Simulation summary

alpha-quartz SiO<sub>2</sub>; PBEsol; calculated E<sub>g</sub>^dir 5.991 eV; vs experimental value: SiO2 (P42/mnm): optical gap = 8.75 eV (single crystal, 290 K, optical absorption threshold)
OsO3 in Pm-3m; optB88-vdW; atomic volume 13 Å3/atom
Zn4S3O in Cm, -1.2% biaxial strain in the (010) plane; HSE06@PBE; calculated E<sub>g</sub>^dir 1.917 eV
GeSi<sub>2</sub>N<sub>4</sub> in P2<sub>1</sub>/m; PBEsol; atomic volume 11 Å3/atom
AlBN<sub>2</sub> in R3m, 10 GPa; PET-OMat-S (machine-learned potential); atomic volume 8 Å3/atom
Pt<sub>3</sub>PdSi<sub>4</sub> in Pm, +2.4% (100) biaxial strain; PBE; density of electronic states g(E) within roughly 0.2 eV on either side of the Fermi level 0.256 states/eV per atom; ΔE vs. the undeformed cell 14.88 meV per atom; average in-plane stress (σ<sub>xx</sub> + σ<sub>yy</sub>)/2 (tensile > 0) 5.976 GPa
NaBiS<sub>2</sub> in R-3m, -0.8% (0001) biaxial strain; PW91; electron effective mass 0.25 m_0
W<sub>3</sub>MoSe<sub>12</sub> in P4/mmm; PBE (remark: doubtful); density of electronic states g(E) within roughly 0.4 eV on either side of the Fermi level 0.743 states/eV per atom
In<sub>2</sub>GaAlN<sub>4</sub> in P3m1; GFN1-xTB (tight binding); atomic volume 15 Å3/atom
YIn<sub>2</sub>N<sub>3</sub> in P-3m1; LDA; G<sub>VRH</sub> 98.97 GPa; isotropic Young's modulus in the Voigt–Reuss–Hill (VRH) scheme 252.2 GPa; c<sub>11</sub> 345.7 GPa; c<sub>12</sub> 119.0 GPa; c<sub>13</sub> 104.6 GPa
Se<sub>2</sub>MoO<sub>9</sub> in P-3m1; PBE; atomic volume 13 Å3/atom
AsGa2N3 in Imm2, on the lattice of InGa2N3; PBEsol; frequency of the lowest Γ-point optical mode (negative values denote imaginary frequencies) -49.93 cm⁻¹
In2TeSe in P-6m2; r2SCAN+D3(BJ); unit-cell edge length a 4.172 Å; lattice constant c 34.83 Å; ρ<sub>calc</sub> 5.519 g cm⁻³; mean NN distance 2.739 Å; min. Te–1NN distance 2.813 Å; longest Te–X distance (X = first-shell neighbor) 2.814 Å
LaYAl2O6 in P4/mmm, +3% biaxial strain in the (001) plane, other dimensions held; PW91; ΔE vs. the undeformed cell 24.79 meV per atom; average in-plane stress (σ<sub>xx</sub> + σ<sub>yy</sub>)/2 (tensile > 0) 12.00 GPa
AlVN<sub>2</sub>H in P-6m2; PBE (remark: doubtful: it includes the strain energy of another functional's geometry); formation enthalpy -0.4 eV per atom
Fe<sub>3</sub>CoNi<sub>2</sub> in P3m1; WC; density of electronic states g(E) within roughly 0.2 eV on either side of the Fermi level 1.361 states/eV per atom; near-E<sub>F</sub> spin polarization 6.76 %; highest spin magnetic moment among all atomic sites 2.136 μ_B
TaZrCN in P3m1; SCAN (remark: doubtful: it includes the strain energy of another functional's geometry); formation enthalpy -0.8 eV per atom
delta-WN in P-6m2, -1.5% (0001) biaxial strain; r2SCAN; density of electronic states g(E) within roughly 0.2 eV on either side of the Fermi level 0.490 states/eV per atom; mean magnitude of the group velocity on the Fermi surface 7.446 10⁵ m/s; ΔE vs. the undeformed cell 8.561 meV per atom; average in-plane stress (σ<sub>xx</sub> + σ<sub>yy</sub>)/2 (tensile > 0) -9.868 GPa
Ge<sub>3</sub>Si<sub>3</sub>N<sub>8</sub> in R3; RPBE (remark: doubtful: it includes the strain energy of another functional's geometry); formation enthalpy -0.2 eV per atom
hexagonal GeSb4Te7 in P-3m1, -1% biaxial strain in the (0001) plane; rev-vdW-DF2; unit-cell edge length a 4.261 Å; lattice constant c 23.91 Å; ρ<sub>calc</sub> 6.416 g cm⁻³; mean NN distance 3.022 Å; min. Ge–1NN distance 2.990 Å; longest Ge–X distance (X = first-shell neighbor) 2.990 Å; vs experimental value: unstrained GeSb4Te7 (hexagonal layered 12-layer stack, P-3m1): a = 4.24, c = 23.8 Å (powder X-ray diffraction); unstrained GeSb4Te7 (trigonal, P-3m1): density = 6.503 g/cm³ (calculated from lattice parameters)
NbWMo in I4mm; PBEsol; ρ<sub>calc</sub> 12.81 g cm⁻³; mean NN distance 2.735 Å; unit-cell edge length a 3.175 Å; lattice constant c 9.585 Å; ⟨d⟩ from the Nb site to its 14 NNs 2.945 Å
niccolite (NiAs), 10 GPa; PBE; product of resistivity and electron mean free path in the ab plane 8.482 10⁻¹⁶ Ω m²; ρ × λ parallel to the c axis 7.913 10⁻¹⁶ Ω m²
Ru<sub>5</sub>Co in P-3m1; SevenNet-l3i5 (machine-learned potential); atomic volume 14 Å3/atom
epsilon-FeSi in P213, -3% uniaxial strain along [001]; PBEsol; atomic volume 11 Å3/atom
BaHCl in P4/nmm; PBE; frequency of the lowest Γ-point optical mode (negative values denote imaginary frequencies) 74.60 cm⁻¹; one-third of the trace of the high-frequency dielectric tensor 3.564; directionally averaged long-wavelength refractive index 1.888; n<sub>e</sub> − n<sub>o</sub> -0.017
Mg<sub>4</sub>SnSiO<sub>8</sub> in F-43m, -1.5% (001) biaxial strain; MACE-MPA-0 (machine-learned potential); ΔE vs. the undeformed cell 3.811 meV per atom; average in-plane stress (σ<sub>xx</sub> + σ<sub>yy</sub>)/2 (tensile > 0) -3.858 GPa
InSe, free-standing 2D crystal; PBEsol; electron affinity 4.3 eV
LaAlO<sub>3</sub> in Imma; PBEsol; one-third of the trace of the high-frequency dielectric tensor 4.756; directionally averaged long-wavelength refractive index 2.181; vs experimental value: LaAlO3 (R-3c): refractive index = 2 (at 1240 nm, spectroscopic ellipsometry); LaAlO3 (phase not stated): electronic permittivity = 4
CuZr2 in I4/mmm; PBE; density of electronic states g(E) within roughly 0.2 eV on either side of the Fermi level 0.604 states/eV per atom
AgO<sub>4</sub>I in I-42m, -1% (001) biaxial strain; LDA (remark: doubtful: the gap is so narrow that the bands may be crossed or inverted); calculated E<sub>g</sub>^dir 0.819 eV
GaAlSbBi in P3m1, -1.5% (0001) biaxial strain; PBE; strain along the (0001) plane normal 0.624 %
CsCNS in Pnma, +0.5% biaxial strain in the (001) plane; PBEsol; electron effective mass 0.88 m_0